Relaxed structures from a DFT study of interstitial Fe in GeO2 (P3121)

They can include metastable forms and reference structures, such as a clean host or a free molecule. Learned potentials proposed many of the starting structures, and made any amorphous part.

A periodic cell (FeGe54O108, charge +3, atomic moments summing to 4.8 μB), relaxed in r2SCAN:
163
Lattice="7.4813 -4.3193 -11.3487 0 8.6387 -11.3487 7.4813 4.3193 11.3487" pbc="T T T"
O 8.021 2.564 -17.457
Ge 6.324 2.37 -17.001
O 5.73 3.954 -16.524
O 8.677 5.67 -15.657
O 6.145 1.315 -15.601
O 3.679 5.646 -15.61
Ge 9.707 4.324 -15.173
Ge 7.213 0.002 -15.13
Ge 4.713 4.307 -15.123
O 8.675 2.992 -14.668
O 11.18 7.27 -14.685
O 6.164 7.323 -14.637
O 10.746 4.657 -13.784
O 8.217 0.363 -13.721
O 5.711 4.689 -13.708
Ge 8.858 1.939 -13.261
Ge 6.384 6.244 -13.258
Ge 11.389 6.218 -13.28
O 5.57 1.684 -12.75
O 3.045 6 -12.767
O 8.056 6.007 -12.781
O 10.567 6.917 -11.876
O 8.058 2.624 -11.841
O 5.553 6.968 -11.848
Ge 6.385 2.389 -11.355
Ge 3.919 6.565 -11.371
Ge 8.904 6.665 -11.381
Ge 8.686 -2.025 -11.319
O 10.706 3.938 -10.86
O 8.248 8.243 -10.886
O 13.234 8.216 -10.862
O 8.282 -0.425 -10.782
O 5.737 3.95 -10.844
O 3.266 8.199 -10.792
O 8.493 -3.174 -9.983
O 11.188 1.254 -10.022
O 8.67 5.643 -9.962
O 6.197 1.334 -9.946
O 3.696 5.614 -9.921
O 13.663 5.582 -9.934
Ge 9.699 4.302 -9.451
Ge 2.018 8.464 -9.457
Ge 12.202 8.582 -9.477
Ge 7.21 0.007 -9.418
Ge 4.735 4.257 -9.425
Ge 7.313 8.526 -9.435
O 6.173 -1.346 -8.985
O 8.658 2.971 -8.964
O 6.147 7.312 -8.957
O 11.151 7.262 -8.989
O 3.686 2.943 -8.93
O 1.122 7.137 -8.874
O 3.413 9.165 -8.517
O 10.716 4.656 -8.055
O 13.216 8.958 -8.078
O 8.25 0.35 -8.039
O 5.729 4.664 -8.024
O 8.238 9 -8.039
Ge 6.338 -2.426 -7.595
Ge 11.355 6.223 -7.572
Ge 3.881 1.882 -7.525
Ge 8.852 1.935 -7.544
Ge 6.36 6.23 -7.547
Ge 1.34 6.075 -7.439
O 8.035 -2.658 -7.135
O 10.537 1.702 -7.084
O 3.053 5.995 -7.067
O 8.043 6.035 -7.097
O 13.03 5.996 -7.078
O 5.554 1.659 -7.021
O 5.531 10.265 -7.035
O 10.442 -1.603 -6.298
O 5.568 -1.731 -6.167
O 10.544 6.941 -6.175
O 5.536 6.96 -6.168
O 3.073 2.59 -6.121
O 8.031 2.62 -6.137
O 13.041 2.617 -6.126
Ge 3.893 -1.963 -5.677
Ge 8.784 -1.923 -5.718
Ge 11.352 2.391 -5.676
Ge 3.871 6.708 -5.666
Ge 8.874 6.709 -5.684
Ge 1.394 2.377 -5.644
Ge 6.362 2.392 -5.632
O 3.187 8.29 -5.282
O 3.248 -0.393 -5.203
O 8.183 -0.35 -5.225
O 0.771 3.954 -5.169
O 10.749 3.972 -5.205
O 8.23 8.274 -5.196
O 5.71 3.957 -5.148
O 11.149 1.308 -4.287
O 8.671 5.652 -4.282
O 6.193 9.946 -4.255
O 1.221 1.325 -4.232
O 6.187 1.383 -4.175
O 3.689 5.695 -4.232
Ge 2.234 -0.046 -3.808
Ge 7.215 -0.001 -3.791
Ge 12.203 -0.02 -3.813
Ge 9.745 4.345 -3.804
Ge 7.231 8.603 -3.78
Ge 4.75 4.387 -3.739
O 8.727 2.974 -3.348
O 13.655 2.972 -3.332
O 6.193 7.267 -3.29
O 11.159 7.295 -3.282
O 8.666 11.615 -3.268
O 3.643 3.112 -3.158
O 3.303 0.34 -2.423
O 13.24 0.318 -2.423
O 8.242 0.351 -2.391
O 10.734 4.67 -2.379
O 8.227 8.966 -2.365
O 5.762 4.668 -2.322
Ge 9.028 1.876 -2.018
Ge 13.837 1.898 -1.955
Ge 3.826 1.919 -1.925
Ge 11.375 6.234 -1.885
Ge 6.41 6.253 -1.862
Ge 8.836 10.537 -1.881
O 10.666 1.648 -1.45
O 0.578 1.691 -1.478
O 3.05 5.986 -1.417
O 8.074 5.988 -1.379
O 5.574 10.284 -1.416
O 5.316 1.624 -0.943
O 8.217 2.595 -0.582
O 13.108 2.564 -0.488
O 5.558 6.937 -0.473
O 10.576 6.93 -0.469
O 8.061 11.224 -0.444
O 3.005 2.25 -0.309
Ge 11.424 2.354 -0.005
Ge 6.618 2.482 -0.001
Ge 3.868 6.717 -0.039
Ge 8.907 6.679 0.02
Ge 6.365 10.959 0.011
O 10.775 3.915 0.478
O 5.978 4.013 0.525
O 8.256 8.238 0.516
Fe 4.27 1.238 0.946
O 6.224 1.268 1.334
O 11.178 1.287 1.375
O 8.709 5.602 1.405
Ge 9.768 4.284 1.881
Ge 4.889 4.421 1.862
Ge 7.209 8.558 1.897
O 4.025 2.842 2.2
O 8.689 2.949 2.336
O 6.185 7.205 2.38
O 10.748 4.632 3.308
O 8.2 8.862 3.342
O 5.726 4.662 3.369
Ge 8.896 1.934 3.773
Ge 3.902 1.963 3.816
Ge 6.398 6.241 3.846
O 10.56 1.675 4.257
O 8.064 5.967 4.315
O 8.047 2.619 5.159
Ge 6.398 2.359 5.7
O 5.719 3.921 6.123

A periodic cell (FeGe54O108, charge +2, atomic moments summing to 3.9 μB), relaxed in r2SCAN:
163
Lattice="7.4813 -4.3193 -11.3487 0 8.6387 -11.3487 7.4813 4.3193 11.3487" pbc="T T T"
O 8.058 2.674 -17.536
Ge 6.387 2.422 -17.061
O 5.742 4.011 -16.59
O 6.173 1.428 -15.617
O 8.687 5.684 -15.586
O 3.924 5.862 -15.557
Ge 7.204 0.079 -15.14
Ge 4.82 4.325 -15.144
Ge 9.759 4.359 -15.114
O 8.696 3.043 -14.635
O 11.202 7.337 -14.625
O 6.213 7.392 -14.458
Fe 4.23 7.326 -14.191
O 8.241 0.407 -13.752
O 5.808 4.733 -13.731
O 10.783 4.713 -13.719
Ge 8.893 1.963 -13.25
Ge 11.434 6.274 -13.238
Ge 6.546 6.197 -13.112
O 5.559 1.752 -12.782
O 3.121 6.328 -12.819
O 8.209 6.015 -12.695
O 8.066 2.656 -11.849
O 5.594 6.94 -11.807
O 10.662 6.973 -11.8
Ge 8.857 -1.909 -11.366
Ge 6.397 2.398 -11.367
Ge 9.012 6.733 -11.264
Ge 13.872 6.738 -11.317
Ge 3.94 6.72 -11.221
O 8.25 -0.336 -10.877
O 5.757 3.97 -10.873
O 10.74 3.959 -10.857
O 3.308 8.292 -10.806
O 8.266 8.267 -10.849
O 13.255 8.311 -10.844
O 8.681 -2.971 -9.97
O 11.167 1.333 -9.96
O 6.193 1.353 -9.96
O 3.63 5.54 -9.987
O 8.73 5.658 -9.904
O 13.68 5.682 -9.927
Ge 7.24 0.025 -9.47
Ge 4.746 4.261 -9.455
Ge 7.209 8.609 -9.47
Ge 9.749 4.294 -9.435
Ge 2.24 8.682 -9.431
Ge 12.224 8.656 -9.448
O 6.202 -1.317 -8.998
O 3.696 2.937 -8.983
O 8.679 2.984 -8.953
O 1.212 7.329 -8.989
O 6.16 7.272 -9.003
O 11.17 7.331 -8.963
O 5.728 4.671 -8.054
O 8.23 0.36 -8.049
O 10.762 4.676 -8.042
O 3.245 9.029 -8.028
O 8.184 8.985 -8.046
O 13.23 9.028 -8.041
Ge 6.404 -2.362 -7.596
Ge 3.86 1.907 -7.557
Ge 8.868 1.924 -7.552
Ge 6.366 6.242 -7.572
Ge 1.391 6.271 -7.581
Ge 11.367 6.258 -7.569
O 8.054 -2.611 -7.056
O 5.527 1.669 -7.054
O 10.54 1.694 -7.065
O 8.042 6.022 -7.086
O 13.05 6.043 -7.1
O 3.067 6.05 -7.095
O 10.469 10.235 -7.041
O 5.533 -1.634 -6.221
O 13.029 2.64 -6.172
O 3.034 2.652 -6.179
O 10.551 6.943 -6.159
O 5.56 6.962 -6.178
O 10.551 -1.664 -6.149
O 8.037 2.596 -6.141
Ge 3.855 -1.869 -5.806
Ge 1.332 2.533 -5.766
Ge 8.885 -1.926 -5.66
Ge 6.357 2.392 -5.675
Ge 11.356 2.408 -5.671
Ge 8.868 6.719 -5.688
Ge 3.879 6.76 -5.695
O 8.214 -0.369 -5.173
O 3.231 -0.325 -5.209
O 5.74 3.966 -5.202
O 10.722 3.978 -5.193
O 0.713 4.081 -5.23
O 3.262 8.329 -5.19
O 8.278 8.305 -5.189
O 6.15 1.311 -4.266
O 11.167 1.359 -4.262
O 1.112 1.479 -4.333
O 3.695 5.705 -4.289
O 8.672 5.681 -4.273
O 6.228 10.006 -4.244
Ge 2.1 0.131 -3.913
Ge 12.223 0.041 -3.776
Ge 7.287 0.074 -3.76
Ge 9.716 4.349 -3.794
Ge 4.743 4.383 -3.808
Ge 7.266 8.662 -3.788
O 3.694 3.041 -3.324
O 8.688 3.011 -3.28
O 13.659 3.054 -3.31
O 6.23 7.346 -3.274
O 11.169 7.43 -3.264
O 3.297 0.437 -2.563
O 8.276 0.397 -2.354
O 13.258 0.412 -2.393
O 5.753 4.706 -2.398
O 10.736 4.744 -2.404
O 8.344 9.065 -2.421
Ge 3.909 2.027 -1.915
Ge 8.913 1.976 -1.87
Ge 13.864 1.992 -1.914
Ge 6.398 6.265 -1.885
Ge 11.358 6.3 -1.892
Ge 8.824 10.653 -1.887
O 0.585 1.724 -1.441
O 5.548 1.658 -1.409
O 10.582 1.728 -1.388
O 3.08 6.025 -1.415
O 8.073 6.026 -1.405
O 5.636 10.373 -1.411
O 3.061 2.61 -0.503
O 8.054 2.632 -0.476
O 13.071 2.669 -0.489
O 5.572 6.952 -0.486
O 10.543 7.001 -0.493
O 8.089 11.295 -0.442
Ge 6.382 2.378 -0.002
Ge 11.404 2.418 0.018
Ge 3.896 6.714 -0.007
Ge 8.875 6.717 0.008
O 5.718 3.934 0.463
O 10.738 3.974 0.5
O 8.224 8.286 0.477
O 6.172 1.299 1.378
O 11.196 1.36 1.418
O 8.685 5.656 1.408
Ge 4.721 4.318 1.874
Ge 9.711 4.313 1.895
Ge 7.225 8.649 1.888
O 3.684 2.985 2.371
O 8.668 2.975 2.374
O 6.158 7.335 2.362
O 10.705 4.649 3.326
O 5.734 4.686 3.274
O 8.253 9.016 3.282
Ge 8.802 1.919 3.774
Ge 3.888 1.96 3.794
Ge 6.333 6.267 3.755
O 8.023 6.066 4.226
O 5.561 1.717 4.284
O 8.047 2.651 5.192
Ge 6.366 2.417 5.69
O 5.755 3.99 6.172
O 8.686 3.074 8.048

A periodic cell (FeGe24O48, charge +2, atomic moments summing to 3.9 μB), relaxed in r2SCAN with forces of up to 0.20 eV/Å left:
73
Lattice="-4.9875 -8.6387 0 -9.9751 0 0 0 0 -11.3487" pbc="T T T"
Ge -8.615 -6.399 -11.31
O -1.502 -0.388 -11.044
O -4.231 -4.7 -10.875
O -9.26 -4.849 -10.801
O -6.579 -0.381 -10.819
O -13.78 -7.344 -9.984
O -11.18 -2.904 -9.998
O -8.702 -7.561 -9.919
O -6.213 -2.954 -9.931
Ge -2.434 -0.14 -9.614
Ge -5.268 -4.37 -9.496
Ge -10.252 -4.297 -9.464
Ge -7.733 -0.022 -9.535
O -6.309 -5.706 -9.013
O -8.737 -1.338 -8.973
O -11.461 -5.476 -8.938
O -3.59 -1.381 -8.942
O -6.664 -8.345 -8.083
O -11.663 -8.136 -8.144
O -4.254 -4.067 -8.059
O -9.24 -3.977 -8.057
Fe -9.628 -8.589 -8.04
Ge -6.082 -6.741 -7.605
Ge -8.602 -2.411 -7.573
Ge -11.361 -6.47 -7.512
Ge -3.541 -2.57 -7.549
O -9.636 -6.873 -7.073
O -4.417 -6.918 -7.067
O -6.94 -2.666 -7.061
O -1.921 -2.788 -6.976
O -4.565 -1.522 -6.492
O -6.988 -6.097 -6.236
O -9.425 -1.673 -6.2
O -12.045 -5.914 -6.028
Ge -8.636 -6.247 -5.674
Ge -6.151 -1.893 -5.688
Ge -3.758 -6.217 -5.581
Ge -11.057 -1.964 -5.629
O -1.815 -0.409 -5.264
O -6.769 -0.302 -5.257
O -9.275 -4.69 -5.215
O -4.392 -4.633 -5.184
O -8.85 -7.377 -4.348
O -13.868 -7.324 -4.227
O -11.233 -2.984 -4.21
O -6.245 -2.86 -4.229
Ge -12.75 -8.626 -3.81
Ge -2.761 -0.015 -3.82
Ge -10.211 -4.338 -3.742
Ge -5.295 -4.251 -3.704
O -8.718 -1.397 -3.366
O -11.248 -5.67 -3.26
O -3.759 -1.377 -3.325
O -6.364 -5.569 -3.241
O -6.716 -8.263 -2.454
O -11.751 -8.301 -2.396
O -9.101 -4.02 -2.406
O -4.184 -3.972 -2.369
Ge -8.422 -2.453 -1.984
Ge -11.086 -6.755 -1.879
Ge -6.126 -6.702 -1.898
Ge -3.518 -2.409 -1.909
O -6.752 -2.664 -1.459
O -1.825 -2.686 -1.49
O -9.426 -7.068 -1.371
O -4.442 -6.934 -1.441
O -11.894 -6.078 -0.46
O -9.209 -1.801 -0.536
O -4.293 -1.724 -0.467
O -6.943 -6.133 -0.432
Ge -10.899 -2.006 -0.149
Ge -13.589 -6.266 -0.039
Ge -5.988 -1.955 -0.033

A periodic cell (FeGe24O48, charge +1, atomic moments summing to 2.9 μB), relaxed in r2SCAN with forces of up to 0.25 eV/Å left:
73
Lattice="-4.9875 -8.6387 0 -9.9751 0 0 0 0 -11.3487" pbc="T T T"
Ge -13.524 -6.286 -11.293
Ge -8.591 -6.326 -11.329
Ge -6.066 -2.291 -11.173
O -9.259 -4.789 -10.805
Fe -3.812 -2.916 -10.847
O -6.581 -0.644 -10.757
O -1.425 -0.36 -10.771
O -4.26 -4.781 -10.55
O -11.427 -3.124 -10.262
O -13.704 -7.459 -10.018
O -8.772 -7.509 -10.024
O -6.713 -3.393 -9.869
Ge -10.378 -4.382 -9.516
Ge -7.696 -0.152 -9.485
Ge -2.66 -0.121 -9.527
Ge -5.557 -4.563 -9.243
O -3.642 -1.603 -9.171
O -11.46 -5.671 -9.005
O -8.852 -1.38 -8.985
O -6.374 -6.043 -8.902
O -11.751 -8.33 -8.053
O -9.468 -3.933 -8.071
O -4.48 -3.981 -7.965
O -6.901 -8.506 -7.942
Ge -11.231 -6.717 -7.582
Ge -8.735 -2.416 -7.563
Ge -3.742 -2.428 -7.56
Ge -6.239 -6.969 -7.381
O -9.531 -6.832 -7.13
O -4.538 -7.013 -6.959
O -7.081 -2.676 -7.004
O -2.099 -2.675 -7.009
O -4.607 -1.502 -6.355
O -12.028 -6.005 -6.184
O -9.551 -1.633 -6.214
O -7.047 -6.012 -6.145
Ge -8.761 -6.092 -5.731
Ge -6.222 -1.829 -5.706
Ge -1.24 -1.835 -5.705
Ge -3.707 -6.205 -5.619
O -9.347 -4.506 -5.265
O -1.743 -0.182 -5.298
O -4.273 -4.595 -5.18
O -6.849 -0.259 -5.222
O -8.885 -7.121 -4.293
O -11.355 -2.846 -4.255
O -13.84 -7.215 -4.178
O -6.208 -2.794 -4.228
Ge -7.724 -8.371 -3.896
Ge -12.755 -8.536 -3.751
Ge -10.25 -4.146 -3.778
Ge -5.164 -4.12 -3.725
O -3.679 -1.165 -3.487
O -11.285 -5.479 -3.268
O -6.248 -5.392 -3.184
O -8.716 -1.285 -3.23
O -6.714 -8.079 -2.477
O -9.1 -3.921 -2.457
O -11.729 -8.143 -2.374
O -4.02 -3.741 -2.413
Ge -3.189 -2.195 -2.167
Ge -11.066 -6.584 -1.912
Ge -6.083 -6.55 -1.873
Ge -8.395 -2.404 -1.905
O -1.496 -2.426 -1.685
O -9.401 -6.894 -1.439
O -4.407 -6.775 -1.392
O -6.727 -2.71 -1.422
O -3.772 -1.508 -0.612
O -11.891 -5.914 -0.471
O -6.909 -6.014 -0.406
O -9.131 -1.798 -0.398
Ge -10.853 -1.894 -0.102

A periodic cell (FeGe54O108, charge +3, atomic moments summing to 4.8 μB), relaxed in r2SCAN with forces of up to 0.10 eV/Å left:
163
Lattice="7.4813 -4.3193 -11.3487 0 8.6387 -11.3487 7.4813 4.3193 11.3487" pbc="T T T"
O 8.034 2.221 -17.325
Ge 6.23 2.281 -16.994
O 5.84 3.88 -16.44
O 8.708 5.556 -15.694
O 3.726 5.627 -15.631
Ge 9.889 4.396 -15.169
Ge 7.016 -0.203 -15.145
Ge 4.743 4.308 -15.096
O 9.022 2.824 -14.816
O 11.191 7.179 -14.653
O 6.173 7.276 -14.633
O 8.405 0.513 -14.2
O 10.744 4.638 -13.671
O 5.76 4.66 -13.702
Ge 8.892 1.946 -13.203
Ge 6.365 6.245 -13.21
Ge 11.397 6.219 -13.181
O 5.549 1.65 -12.798
O 3.072 5.964 -12.685
O 8.048 6.005 -12.747
O 7.957 2.707 -11.969
O 5.546 6.943 -11.808
O 10.556 6.923 -11.811
Ge 6.298 2.397 -11.388
Ge 3.878 6.709 -11.302
Ge 8.871 6.706 -11.348
O 8.182 -0.352 -10.955
O 10.704 3.908 -10.916
O 5.698 3.972 -10.899
O 8.274 8.289 -10.88
O 3.204 8.268 -10.829
O 13.257 8.276 -10.848
O 6.204 1.363 -9.969
O 8.681 5.629 -9.953
O 8.682 -2.946 -9.902
O 11.194 1.305 -9.926
O 13.697 5.644 -9.904
O 3.717 5.708 -9.837
Ge 7.234 0.012 -9.492
Ge 4.75 4.327 -9.453
Ge 9.737 4.298 -9.487
Ge 12.22 8.649 -9.458
Ge 7.273 8.665 -9.477
Ge 2.261 8.702 -9.409
O 6.198 -1.316 -8.987
O 8.712 2.955 -9
O 6.266 7.291 -9.013
O 11.185 7.296 -9.008
O 3.697 3.016 -8.945
O 1.154 7.431 -8.818
O 8.283 0.339 -8.111
O 10.792 4.639 -8.112
O 5.791 4.672 -8.063
O 8.266 8.995 -8.055
O 13.226 9.009 -8.051
O 3.293 8.978 -8.005
Ge 6.571 6.198 -7.68
Ge 6.387 -2.376 -7.587
Ge 3.921 1.926 -7.578
Ge 8.927 1.899 -7.601
Ge 1.36 6.218 -7.605
Ge 11.383 6.22 -7.637
O 13.089 6.025 -7.165
O 8.059 -2.656 -7.092
O 5.591 1.678 -7.103
O 10.595 1.65 -7.093
O 8.21 5.971 -7.119
O 2.869 5.908 -6.671
O 5.592 -1.697 -6.16
O 3.082 2.629 -6.163
O 8.105 2.587 -6.191
O 5.746 6.908 -6.249
O 10.66 6.868 -6.159
O 10.566 -1.718 -6.143
O 13.081 2.571 -6.104
Ge 3.918 -1.94 -5.678
Ge 8.875 -1.937 -5.707
Ge 1.445 2.222 -5.7
Ge 6.441 2.333 -5.702
Ge 11.382 2.31 -5.657
Ge 8.975 6.668 -5.673
Ge 4.132 6.778 -5.707
O 3.265 -0.384 -5.159
O 8.233 -0.398 -5.177
O 5.779 3.91 -5.211
O 10.775 3.883 -5.169
O 8.327 8.229 -5.19
O 3.463 8.299 -5.18
O 0.79 3.853 -5.117
Fe 1.795 5.53 -4.71
O 3.741 5.57 -4.363
O 11.184 1.238 -4.265
O 1.206 1.267 -4.255
O 6.198 1.313 -4.284
O 13.493 5.439 -4.325
O 8.712 5.595 -4.298
O 6.24 9.903 -4.283
Ge 12.212 -0.103 -3.781
Ge 7.219 -0.034 -3.773
Ge 4.834 4.194 -3.769
Ge 9.726 4.247 -3.796
Ge 7.3 8.589 -3.796
Ge 2.252 -0.08 -3.747
O 8.671 2.926 -3.317
O 3.661 2.988 -3.285
O 6.224 7.252 -3.35
O 11.187 7.271 -3.319
O 8.691 11.559 -3.253
O 13.587 2.804 -3.2
O 8.23 0.32 -2.372
O 10.727 4.627 -2.388
O 5.744 4.675 -2.365
O 8.268 8.934 -2.36
O 13.195 0.205 -2.33
O 3.24 0.339 -2.347
Ge 3.868 1.908 -1.874
Ge 8.866 1.89 -1.896
Ge 6.414 6.245 -1.906
Ge 11.334 6.203 -1.918
Ge 13.81 1.741 -1.767
Ge 8.88 10.503 -1.842
O 0.561 1.672 -1.393
O 5.552 1.717 -1.423
O 10.542 1.675 -1.402
O 3.038 5.918 -1.358
O 8.073 5.978 -1.412
O 5.582 10.277 -1.356
O 3.042 2.636 -0.497
O 8.056 2.615 -0.503
O 5.554 6.938 -0.529
O 10.562 6.912 -0.498
O 13.014 2.554 -0.437
O 8.072 11.213 -0.441
Ge 1.379 2.382 0.009
Ge 6.386 2.385 -0.01
Ge 11.318 2.372 0.021
Ge 3.91 6.664 0.018
Ge 8.889 6.675 -0.007
Ge 6.389 11.012 0.031
O 5.748 3.95 0.483
O 10.734 3.959 0.499
O 8.232 8.243 0.463
O 6.19 1.324 1.39
O 11.143 1.317 1.424
O 8.686 5.653 1.416
Ge 4.751 4.281 1.899
Ge 9.72 4.315 1.903
Ge 7.226 8.589 1.864
O 3.715 2.944 2.387
O 8.687 2.982 2.393
O 6.175 7.295 2.411
O 8.297 8.966 3.245
O 5.749 4.646 3.312
O 10.721 4.694 3.315
Ge 3.936 1.926 3.811
Ge 8.913 1.918 3.784
Ge 6.361 6.215 3.795
O 8.057 5.999 4.24
O 5.602 1.665 4.291
O 10.59 1.687 4.265
O 8.111 2.606 5.204
Ge 6.443 2.351 5.688
O 5.79 3.906 6.193

A periodic cell (FeGe54O108, charge +3, atomic moments summing to 4.8 μB), relaxed in r2SCAN with forces of up to 0.11 eV/Å left:
163
Lattice="7.4813 -4.3193 -11.3487 0 8.6387 -11.3487 7.4813 4.3193 11.3487" pbc="T T T"
O 8.071 5.925 -18.372
O 8.029 2.654 -17.552
Ge 6.352 2.42 -17.067
O 5.743 3.992 -16.572
O 6.171 1.365 -15.657
O 3.736 5.701 -15.596
O 8.817 5.69 -15.548
Ge 7.192 0.009 -15.208
Ge 9.814 4.303 -15.164
Ge 4.796 4.371 -15.127
O 6.291 7.298 -14.636
O 8.777 3.062 -14.53
O 11.152 4.708 -13.969
O 8.196 0.346 -13.792
O 5.866 4.679 -13.755
Ge 6.53 6.23 -13.254
Ge 8.824 1.87 -13.232
O 5.584 1.665 -12.754
O 3.267 6.024 -12.777
O 8.22 5.986 -12.79
O 8.072 2.551 -11.797
O 5.747 6.912 -11.817
Fe 11.871 4.95 -11.607
O 10.728 6.35 -11.601
Ge 6.386 2.318 -11.32
Ge 8.982 6.554 -11.312
Ge 4.069 6.698 -11.34
O 3.367 8.246 -10.877
O 13.319 8.261 -10.871
O 8.316 -0.393 -10.833
O 5.776 3.893 -10.849
O 8.481 8.166 -10.829
O 10.675 3.704 -10.739
O 13.509 5.449 -10.329
O 8.758 -3.05 -9.972
O 8.562 5.478 -9.959
O 3.773 5.642 -9.961
O 11.216 1.129 -9.86
O 6.195 1.238 -9.938
Ge 7.243 -0.091 -9.46
Ge 4.758 4.272 -9.459
Ge 2.299 8.559 -9.506
Ge 7.361 8.567 -9.509
Ge 12.258 8.628 -9.472
Ge 9.584 4.216 -9.331
O 1.196 7.244 -9.064
O 6.232 -1.453 -8.998
O 3.688 2.961 -8.986
O 6.255 7.284 -9.024
O 11.232 7.259 -9.046
O 8.628 2.828 -8.931
O 5.761 4.646 -8.052
O 10.739 4.673 -8.091
O 13.251 8.942 -8.056
O 8.298 8.963 -8.062
O 8.219 0.234 -8.013
O 3.257 8.856 -8.041
Ge 3.887 1.914 -7.572
Ge 6.38 6.23 -7.615
Ge 1.337 6.251 -7.606
Ge 11.342 6.265 -7.588
Ge 6.412 -2.448 -7.55
Ge 8.807 1.798 -7.491
O 5.556 1.714 -7.06
O 10.515 1.693 -7.075
O 2.998 5.935 -7.116
O 8.056 6.003 -7.106
O 13.015 6.018 -7.116
O 5.539 10.252 -6.988
O 10.561 -1.75 -6.169
O 5.6 -1.704 -6.172
O 3.058 2.639 -6.189
O 12.995 2.692 -6.24
O 5.538 6.925 -6.227
O 10.523 7.012 -6.221
O 8.032 2.586 -6.125
Ge 3.861 6.671 -5.764
Ge 3.928 -1.909 -5.675
Ge 8.88 -1.943 -5.66
Ge 1.383 2.413 -5.715
Ge 11.316 2.51 -5.738
Ge 8.861 6.743 -5.729
Ge 6.348 2.396 -5.638
O 0.736 3.982 -5.25
O 10.676 4.074 -5.254
O 3.263 8.263 -5.268
O 8.201 8.341 -5.282
O 8.277 -0.36 -5.202
O 3.296 -0.327 -5.232
O 5.783 3.986 -5.129
O 6.181 1.316 -4.254
O 1.208 1.354 -4.31
O 11.187 1.478 -4.297
O 3.696 5.704 -4.294
O 8.681 5.781 -4.259
O 6.199 10.07 -4.202
Ge 7.278 0.025 -3.788
Ge 2.311 0.074 -3.825
Ge 12.328 0.248 -3.844
Ge 4.725 4.373 -3.772
Ge 9.705 4.407 -3.806
Ge 7.398 8.667 -3.78
O 11.406 -1.229 -3.441
O 3.715 3.032 -3.271
O 13.682 2.969 -3.337
O 8.693 3.054 -3.324
O 11.223 7.367 -3.29
O 8.77 11.676 -3.318
O 6.183 7.533 -3.226
Ge 4.815 10.321 -2.992
O 3.31 0.4 -2.407
O 8.331 0.404 -2.423
O 13.324 0.418 -2.407
O 10.722 4.739 -2.408
O 8.377 9.085 -2.401
O 5.667 4.845 -2.339
Ge 3.963 1.952 -1.894
Ge 8.963 1.973 -1.949
Ge 13.956 1.994 -1.884
Ge 11.409 6.283 -1.913
Ge 6.327 6.391 -1.876
Ge 9.112 10.632 -1.95
O 10.647 1.738 -1.479
O 0.658 1.712 -1.409
O 5.649 1.735 -1.447
O 3.012 5.849 -1.394
O 7.968 6.117 -1.364
O 5.709 10.258 -1.445
O 5.304 7.176 -0.583
O 3.16 2.619 -0.469
O 8.165 2.63 -0.513
O 13.116 2.647 -0.479
O 10.566 6.964 -0.512
O 8.246 11.296 -0.528
Ge 6.592 11.127 -0.073
Ge 1.485 2.37 0.011
Ge 6.498 2.361 -0.035
Ge 11.427 2.397 -0.036
Ge 8.919 6.702 0.012
Ge 3.8 6.4 0.052
O 5.843 3.912 0.516
O 10.773 3.942 0.485
O 8.256 8.27 0.492
O 6.335 1.261 1.333
O 11.214 1.28 1.323
O 8.699 5.616 1.378
Ge 7.168 8.566 1.836
Ge 4.834 4.131 1.941
Ge 9.753 4.293 1.88
O 6.128 7.227 2.291
O 3.783 2.801 2.371
O 8.701 2.969 2.385
O 10.741 4.662 3.295
O 8.032 9.06 3.268
O 5.775 4.61 3.356
Ge 3.859 1.786 3.81
Ge 8.927 1.893 3.765
Ge 6.347 6.235 3.761
O 8.027 6.052 4.231
O 10.585 1.677 4.289
O 8.086 2.562 5.197
Ge 6.392 2.544 5.563
O 5.876 4.11 6.125

A periodic cell (FeGe24O48, charge +3, atomic moments summing to 4.8 μB), relaxed in r2SCAN with forces of up to 0.15 eV/Å left:
73
Lattice="-4.9875 -8.6387 0 -9.9751 0 0 0 0 -11.3487" pbc="T T T"
Ge -13.539 -6.218 -11.316
Ge -1.17 -1.854 -11.344
Ge -8.722 -6.536 -11.2
Ge -6.066 -1.914 -11.238
O -9.073 -4.797 -10.957
O -4.339 -4.699 -10.898
O -6.748 -0.358 -10.862
O -1.881 -0.329 -10.84
O -6.352 -3.105 -9.986
O -11.169 -2.984 -10.006
O -13.763 -7.275 -9.935
O -8.906 -7.473 -9.772
Ge -10.114 -4.297 -9.525
Ge -12.728 -8.602 -9.427
Ge -5.277 -4.403 -9.416
Ge -2.788 -0.136 -9.322
O -11.125 -5.664 -9.087
O -6.334 -5.747 -8.994
O -3.785 -1.524 -8.953
O -8.755 -1.328 -8.996
O -11.689 -8.222 -8.062
O -9.097 -3.969 -8.136
O -6.734 -8.361 -7.981
O -4.264 -4.086 -8.011
Ge -6.112 -6.764 -7.555
Ge -11.056 -6.644 -7.607
Ge -8.546 -2.383 -7.593
Ge -3.615 -2.527 -7.498
O -4.422 -6.975 -7.112
O -1.926 -2.743 -7.054
O -6.871 -2.593 -7.094
O -9.413 -6.931 -7.044
O -11.923 -5.877 -6.259
O -9.389 -1.727 -6.19
O -6.877 -6.053 -6.125
O -4.393 -1.756 -6.113
Ge -3.617 -6.16 -5.781
Ge -8.567 -6.239 -5.674
Ge -11.066 -1.942 -5.723
Ge -6.094 -1.886 -5.683
O -1.742 -0.375 -5.255
O -6.676 -0.275 -5.255
O -4.365 -4.648 -5.239
O -9.123 -4.644 -5.146
O -13.723 -7.123 -4.294
O -8.703 -7.235 -4.213
O -11.218 -2.92 -4.233
O -6.332 -2.9 -4.225
Ge -12.693 -8.483 -3.908
Ge -2.754 -0.024 -3.869
Ge -10.229 -4.297 -3.838
Ge -5.246 -4.211 -3.801
O -8.821 -1.157 -3.446
O -11.188 -5.632 -3.263
O -3.812 -1.306 -3.309
O -6.424 -5.337 -2.881
O -6.636 -8.333 -2.489
O -11.776 -8.274 -2.404
O -4.235 -3.927 -2.388
O -9.132 -3.755 -2.421
Ge -8.722 -2.011 -1.96
Ge -6.015 -6.845 -1.887
Ge -11.104 -6.734 -1.888
Ge -3.587 -2.359 -1.918
Fe -7.619 -4.489 -1.482
O -9.418 -6.995 -1.398
O -4.371 -6.965 -1.384
O -1.915 -2.576 -1.419
O -7.121 -2.651 -1.268
O -7.065 -6.109 -0.562
O -11.877 -5.989 -0.492
O -4.468 -1.678 -0.539
O -9.491 -1.462 -0.512
